{"compound": "BaMnS3", "space_group": "P63/mmc", "system": "no spin", "method": "PBE", "mean atomic volume [Å^3/atom]": 21}
{"compound": "titanium monoselenide", "space_group": "#194", "method": "PET-MAD-S 1.6 (machine-learned potential)", "mean atomic volume [Å^3/atom]": 17, "experimental value": "volume = 17.06 Å³/atom (diffraction)"}
{"compound": "cubic perovskite STO", "system": "at p = 10 GPa", "method": "PET-OMAD-S (machine-learned potential)", "mean atomic volume [Å^3/atom]": 11, "experimental value": "SrTiO3 (Pm-3m) at ambient pressure: volume = 11.85 Å³/atom (diffraction)"}
{"compound": "wurtzite indium(III) nitride", "space_group": "#186", "method": "PBEsol+D3(BJ)", "mean atomic volume [Å^3/atom]": 16, "experimental value": "volume = 15.39 Å³/atom (diffraction)"}